First-principles data

Formula	Space group	Method	Remark	Magnetization M [Bohr magnetons per atom]	observed
Cr7C3	Pnma	HSE06+D3	-	0.4	-
orthorhombic YFeO3	Pnma	r2SCAN+rVV10	in its own antiferromagnetic order	0.0	-
LaNiO2	P4/mmm	PBE+U	in its own antiferromagnetic order	0.0	-
awaruite (FeNi3)	-	HSEsol	-	1.5	saturation moment per atom = 1.22 μB (single crystal, 300 K, atomically ordered, volume magnetization)
Heusler Ru2MnSi	#225	vdW-DF-cx	in its own antiferromagnetic order	0.0	-
Magnéli phase Ti4O7	-	r2SCAN+rVV10	in its own antiferromagnetic order	0.0	-
Ba2GdNbO6	I4/m	BLYP	-	0.7	-
tetragonal U3Si	-	optB88-vdW	-	0.0	-
Ni	-	RPBE	-	0.7	saturation moment per atom = 0.6 μB (fcc)
L21 Co2VGa	-	B3LYP	-	0.5	saturation moment per atom = 0.48 μB
olivine Co2SiO4	-	PBE+U	in its own antiferromagnetic order	0.0	-
Heusler Co2MnSi	-	r2SCAN+D4	-	1.2	saturation moment per atom = 1.27 μB
cubic Ba2EuSbO6	#225	r2SCAN0	-	0.6	-
fcc Sr	-	optB86b-vdW	-	0.0	-
orthorhombic Pb2(VO)3(SeO3)5	#62	r2SCANh	in its own antiferromagnetic order	0.0	-
A15 Nb3Au	-	r2SCAN+rVV10	-	0.2	-